Computed values

According to r²SCAN, ordered TaSi0.5Ge0.5 (space group Pmmm) has a volume of 16.2 Å3/atom.
According to CHGNet 0.3.0 (machine-learned potential), ordered Cd0.5Zn0.5Te (space group P3m1) (+0.75% biaxial strain in the (0001) plane) has a volume of 32.9 Å3/atom.
According to PBE+D4, ordered In0.25Al0.75Sb0.5As0.5 (space group Amm2) has a volume of 27.3 Å3/atom.
At the LDA level, ordered PbTe0.75Se0.25 (space group P-43m) shows a volume of 43.4 Å3/atom.
At the rSCAN level, Ta3Si5C8 (space group P-4) shows a volume of 11.7 Å3/atom.
At the PET-OMAD-S+D3(BJ) (machine-learned potential) level, CsLuS2 (space group P6_3/mmc) (+1.5% biaxial strain in the (0001) plane) shows a volume of 26.1 Å3/atom.
At the GGA-PBE level, TiSiO4 (titanium orthosilicate) (space group F-43m) (+0.75% biaxial strain in the (001) plane) shows a volume of 21.0 Å3/atom.
According to GGA-PBE, WGeSi (space group I4mm) (-3.6% uniaxial strain along [110]) has a volume of 14.2 Å3/atom.
According to GGA-PBEsol, LaYGa2O6 (space group P4/mmm) has a volume of 11.2 Å3/atom.
At the GGA-PBE level, Na2CoSnO4 (space group C2/m) (-2% biaxial strain in the (001) plane) shows a volume of 11.5 Å3/atom.
According to GGA-PBEsol, YInAl2N4 (space group Pmmm) has a volume of 11.3 Å3/atom.
At the PET-OMat-S (machine-learned potential) level, zinc-blende cadmium sulfide (space group F-43m) shows a volume of 26.1 Å3/atom. In experiments on CdS (F-43m), the volume is 24.81 Å³/atom (diffraction).
At the GGA-PBE level, Pb2P2S7 (space group C2) (-0.5% uniaxial strain along [001]) (remark: doubtful: it relaxed to a cell whose proportions differ from the given one's by over 8%) shows a volume of 27.4 Å3/atom.
According to CHGNet 0.3.0 (machine-learned potential), RuWO5 (space group Amm2) (+2.25% biaxial strain in the (010) plane) has a volume of 13.9 Å3/atom.
According to PET-OMat-S (machine-learned potential), CoGe (space group Pm-3m) has a volume of 12.5 Å3/atom.
According to MACE-MPA-0 (machine-learned potential), MnS (manganese sulfide) (space group Fm-3m) (at 2 GPa) has a volume of 16.2 Å3/atom. Experimentally, MnS (F-43m) at ambient pressure has a volume of 21.95 Å³/atom (diffraction).